Calculated properties

At the HSE06 hybrid DFT level, Sr5Se2S2Te (Immm) shows a calculated energy gap of 2.8 eV.
According to DFT (PBEsol), CaIn4La (F-43m) has a calculated energy gap of 0.0 eV.
At the HSE06 hybrid DFT level, Cu4MnS5 (I-4) (-2% (001) biaxial strain) shows a calculated energy gap of 0.0 eV.
At the B3LYP level, BaGe3Te4 (Pm) (+1.5% biaxial strain in the (100) plane, other dimensions held) shows a calculated energy gap of 1.4 eV.
At the TPSSh level, MgSc2Se4 (P-42m) shows a calculated energy gap of 2.9 eV. In the lab, MgSc2Se4 (Fd-3m) shows an optical gap of 2.3 eV (a weak edge, below a stronger one near 2.8 eV, at 295 K, from a Tauc plot of absorption, on a powder).
At the r²SCAN+rVV10+SOC level, C3HClTe3 (P21/c) shows a calculated energy gap of 1.1 eV.
According to PBE0, C6H4BrNO3 (P21/c) (under 1 GPa) has a calculated energy gap of 3.0 eV.
According to optB88-vdW, AgAl3Ga3Sr (P4mm) has a calculated energy gap of 0.0 eV.
At the AM05 level, Fe6PtNi2 (P-3m1) shows a calculated energy gap of 0.0 eV.
At the r²SCAN+SOC level, CoMo2Rh (P4/mmm) shows a calculated energy gap of 0.0 eV.
At the PBEsol+DMFT level, GaPtTi4 (I422) shows a calculated energy gap of 0.0 eV.
At the PBEsol+DMFT level, Ba2SrFe3O9 (P-3m1) (+2.25% shear strain between [11-20] and [1-100]) shows a calculated energy gap of 0.0 eV.